tetragonal AgAl2NiRu [I4mm], substitutional In on the Ag site, substituted fraction x = 1/5; DFT-PBEsol; D(E) averaged from about 0.4 eV below to about 0.4 eV above EF: 0.363 states/eV per atom
monoclinic ordered Ta0.6Nb0.4C [C2/m], neutral Ta-on-Nb antisite, 30-atom simulation cell; DFT (LDA); D(E) averaged from about 0.4 eV below to about 0.4 eV above EF: 0.326 states/eV per atom
triclinic ordered Sn0.5Ge0.5Se1.5S0.5 [P1]; PET-OMat-S (machine-learned potential); B0: 12 GPa
tricobalt tetraselenide (Co3Se4), (001) thin film, thickness ~11 Å, Te replacing the outermost Se atoms; HSEsol (remark: doubtful: this k-mesh is coarse for a metal); WF: 4.82 eV
CaMg14Mn [Amm2]; DFT-PBEsol; length of lattice vector a: 10.21 Å; cell length b: 6.351 Å; c lattice constant: 11.19 Å
zinc-blende indium monophosphide; DFT (LDA); volume: 24.7 A^3/atom; vs expt.: volume = 25.41 Å³/atom (diffraction)
trigonal strontium digermanide (11-20), d_slab = 8.2 Å; DFT-PBEsol; WF: 3.59 eV
wurtzite aluminium nitride [P63mc], neutral native Al interstitial, 36-atom cell, Al-rich growth conditions; DFT-PBE; defect formation enthalpy ΔHf: 9.78 eV
CoRh, (100) thin film, thickness ≈ 8 Å, indexed as {0001} in the underlying hexagonal cell, Ru substituted for the outermost Co; DFT-PBEsol; avg. NN distance rNN: 2.530 Å; distance between the outermost atomic planes: 6.378 Å; dNN between a substituted site and the rest of the film: 2.503 Å
tetragonal CoNb4Si [P4/mcc]; DFT-r2SCAN; volume: 15.9 A^3/atom
orthorhombic ordered PdSn0.5Ge0.5 (100) [Pmn21], d_slab = 5.3 Å; DFT (LDA); avg. NN distance rNN: 2.493 Å; vertical distance between the film's topmost and bottommost nuclei: 3.590 Å; minimum distance between any two atoms: 2.429 Å
InAl4GaAs6 [P3m1]; PET-MAD-S 1.6+D3(BJ) (machine-learned potential); volume: 23.4 A^3/atom
rhombohedral CHf2S [R-3m], neutral Hf-on-S antisite, 28-atom simulation cell; DFT (LDA); D(E) averaged from about 0.4 eV below to about 0.4 eV above EF: 0.396 states/eV per atom
InGaPAs [R3m], neutral As vacancy, under +1.5% of biaxial strain in the (0001) plane (on the ordered crystal's own axes), 28-atom cell; DFT (LDA); average outward breathing displacement of the defect's nearest neighbours: -0.265 Å; maximum host-atom displacement: 0.521 Å
α′-digallium trisulfide (010) [Cc], d_slab = 9.8 Å; HSE06@PBE; valence band maximum below the vacuum level: 6.94 eV
rock-salt lanthanum monoxide, substitutional N on the O site, substituted fraction x = 1/16; AM05 (remark: doubtful: it includes the strain energy of another functional's geometry); ΔE_sub: 2.46 eV